DFT results

| crystal | space group | system | experimental value | functional | remark | result |
|---|---|---|---|---|---|---|
| Cd2SeTe | P3m1 | - | - | r2SCAN+rVV10+SOC | - | formation energy -0.59 eV/atom |
| GaAlSb2 | R3m | +2.4% biaxial strain in the (0001) plane, other dimensions held | - | PET-OMAD-S (machine-learned potential) | - | strain energy 11.95 meV per atom; average of the two in-plane principal stresses (tension taken as positive) 2.667 GPa |
| NaPPdSe4 | I4/mcm | (100)-plane biaxial strain: -1% | - | DFT (PBEsol) | - | calculated direct gap Eg,dir 1.149 eV |
| AgLiNb2O6 | R3 | (0001)-plane biaxial strain: +1.2% | - | PET-OMAD-S (machine-learned potential) | - | strain energy 3.210 meV per atom; average of the two in-plane principal stresses (tension taken as positive) 3.491 GPa |
| strontium nitride bromide | R-3m | - | - | HSE06@PBE | - | calculated direct gap Eg,dir 3.064 eV |
| CuNSr | P63/mmc | - | - | DFT (PBE) | - | calculated bandgap 0.00 eV |
| As2O6Pb | P-31m | - | - | DFT (PBEsol) | - | calculated bandgap 2.19 eV |
| Ga12P6BiSb4As | Cm | - | - | DFT (PBEsol) | - | volume per atom 23.9 A^3/atom |
| SSeSn | - | two-dimensional structure | - | HSE06 hybrid DFT | - | electron affinity 5.22 eV |
| GeSi | I-4m2 | - | Si0.5Ge0.5 (diamond-type random alloy, Fd-3m): highest zone-centre phonon 490 cm⁻¹ (film, 300 K, Raman scattering) | MACE-MPA-0 (machine-learned potential) | without LO-TO splitting | highest optical phonon frequency at Γ 412 cm^-1 |
| As2Cd2Sr | P-3m1 | - | - | DFT (PBE) | doubtful: it includes the strain energy of another functional's geometry | formation energy -0.61 eV/atom |
| rutile-type tantalum(IV) oxide | - | external pressure of 9 GPa | TaO2 (I41/a) at ambient pressure: volume 11.31 Å³/atom (diffraction) | DFT (PBEsol) | - | volume per atom 11.3 A^3/atom |